According to PET-MAD-S 1.6 (machine-learned potential), the (100) face of orthorhombic ordered Ta0.5Nb0.5N in Imm2, orthorhombic (7.4-Å-thick slab) has a surface energy of 3.39 J/m².
At the DFT-PBE level, the (100) surface of Ag2Cd in Immm (9.1 Å film) shows a surface energy of 0.77 J/m².
According to vdW-DF2, the (11-20) surface of gray As in R-3m (5.7 Å film) (remark: doubtful: it includes the strain energy of another functional's geometry) has a surface energy of 0.51 J/m².
At the DFT-PBEsol level, the (11-20) face of NiAs-type platinum monobismuthide (6.5-Å-thick slab) shows a work function of 4.56 eV.
According to DFT-PBEsol, a neutral selenium vacancy (VSe) in trigonal ordered CdS0.5Se0.5 in P3m1, trigonal (36-atom simulation cell) has a computed widest gap near the Fermi level of 1.256 eV and a computed gap between filled and empty levels of 1.256 eV.
According to r2SCAN+D3(BJ), indium replacing tungsten (InW) (site 2 of 2) in trigonal NbW2MoSe8 in P3m1, trigonal (1/8 substitution) has a density of states within about 0.4 eV of the Fermi level of 0.343 states/eV per atom.
According to DFT-r2SCAN, hexagonal SrAu5 in P6/mmm, hexagonal has a lattice constant a of 5.645 Å and a lattice constant c of 4.641 Å. As measured, it has a = 5.627, c = 4.616 Å (diffraction).
At the r2SCAN+rVV10 level, a two-dimensional structure of trigonal Pt4O4SeS3 in P3m1, trigonal (1 layer thick) (remark: doubtful) shows an electron affinity of 4.27 eV.
According to DFT-PBEsol, P substituting for As (site 2 of 2) in Sn4As3 in R-3m (16.7% P) has a lattice constant a of 4.065 Å, a lattice constant c of 35.70 Å, a mean distance from the doped site to its 6 nearest neighbours of 2.780 Å and a change in volume per atom of -1.278 %.
At the SevenNet-0 (machine-learned potential) level, a neutral palladium-on-lithium antisite (PdLi) in tetragonal Li2PdH4 in I4/mmm, tetragonal (relative to the pure elements, supercell of 28 atoms) shows a defect formation energy of 0.56 eV.
According to DFT (LDA), rhombohedral yttrium monochloride in R-3m, rhombohedral has a density of states within about 0.2 eV of the Fermi level of 1.579 states/eV per atom and a mean Fermi velocity of 0.929 10⁵ m/s.
At the DFT-PBE level, the (111) face of alpha-lithia (5.3-Å-thick slab) shows a computed smallest direct gap of 2.973 eV.
At the DFT-r2SCAN level, trigonal BaSi2 in P-3m1 shows a density of states within about 0.4 eV of the Fermi level of 0.282 states/eV per atom.
According to PBE+D3(BJ), the (10-10) surface of wurtzite ZnO in P63mc (11.4 Å film) has an ionization potential of 5.81 eV. Experimentally, it has an ionisation energy of 7.82 eV ((10-10) face).
At the DFT-PBE level, the (11-20) face of rhombohedral GaAlAsSb in R3m, rhombohedral (8.3-Å-thick slab) (remark: doubtful: it includes the strain energy of another functional's geometry) shows a surface energy of 0.49 J/m².
According to DFT-PBEsol, rhombohedral Ge2SnN4 in R3m, rhombohedral (remark: doubtful) has a static permittivity of 17.7.
According to DFT (LDA), a two-dimensional structure of HfZrV2S3Se5 has a density of states within about 0.4 eV of the Fermi level of 0.508 states/eV per atom, a spin polarisation near the Fermi level of 12.94 % and a largest spin moment on one atom of 0.508 μB.
According to PBE+D3(BJ), a sheet of Hg2OI in C2/c (1 layer) (remark: doubtful: the cell's symmetry or starting geometry may have kept it from a lower structure) has an energy of formation of -0.20 eV per atom.
At the DFT-PBEsol level, the (010) face of monoclinic lithium metazirconate (9.1-Å-thick slab) shows an electron affinity of 2.44 eV.
At the DFT-r2SCAN level, a neutral aluminum vacancy (VAl) (site 5 of 5) in trigonal ordered W0.5Mo0.5Al5 in P312, trigonal (36-atom simulation cell) shows a mean outward shift of the defect site's first shell of neighbours of -0.024 Å and a largest shift of a host atom of 0.136 Å.
According to PW91, the (001) surface of OsSe2 in Pa-3 (11.9 Å film) (remark: doubtful: the gap is so narrow that the bands may be crossed or inverted) has a computed band gap of 0.14 eV.
At the DFT-HSE06 level, the (010) surface of CuGaSSe in Cc (11.5 Å film) shows an electron affinity of 3.67 eV.
According to PET-OMat-S (machine-learned potential), monoclinic MoSeTe in Pm, monoclinic (remark: doubtful: it includes the strain energy of another functional's geometry) has an energy of formation of -0.41 eV per atom.
At the PBE+D3 level, the (11-20) face of trigonal ordered Hg0.5Zn0.5Te in P3m1, trigonal (6.7-Å-thick slab) shows an electron affinity of 3.68 eV.